Ca4SbBr5 in C2/m
functional: hybrid DFT (HSE06)
calculated smallest direct gap: 2.187 eV
hole mass (harmonic mean over directions): 0.559 m_e

Si4H8N2S2 in C2/c, biaxially strained by -2% in the (100) plane
functional: r²SCAN+rVV10
calculated smallest direct gap: 3.922 eV

ordered HgSn0.5Si0.5P2 in I-4, at the lattice parameters of Hg2GeSiP4
functional: hybrid DFT (HSE06)
calculated smallest direct gap: 1.671 eV

PbBiPO6 in P312
functional: DFT-PBEsol
calculated smallest direct gap: 1.143 eV

alpha-PbO in P4/nmm
functional: hybrid DFT (HSE06)
calculated smallest direct gap: 3.262 eV
measured: smallest direct gap 2.84 eV (300 K, optical absorption)

In3ScS6 in R-3, biaxially strained by +1% in the (10-10) plane
functional: DFT-PBEsol
calculated smallest direct gap: 1.119 eV

ordered Au2Si0.25Ge0.75S3 in P1
functional: OFR2
calculated smallest direct gap: 1.457 eV

chalcopyrite AgGaS2 in I-42d, +2.4% biaxial strain in the (100) plane
functional: hybrid DFT (HSE06)
calculated smallest direct gap: 2.206 eV
hole mass (harmonic mean over directions): 0.564 m_e
median energy of the optical transitions: 6.901 eV
measured: unstrained AgGaS2 (I-42d): band gap 2.56 eV

HfTiFe3Sb2 in R3m
functional: DFT (LDA)
calculated smallest direct gap: 0.736 eV

B6P3AsSb2 in P3m1
functional: LAK
calculated smallest direct gap: 1.575 eV

CuAgP2O4 in P1, on the lattice of CuAgAs2O4
functional: DFT (r2SCAN)
calculated smallest direct gap: 2.978 eV

NbRb3CO8 in Cm
functional: hybrid DFT (HSE06)
calculated smallest direct gap: 5.656 eV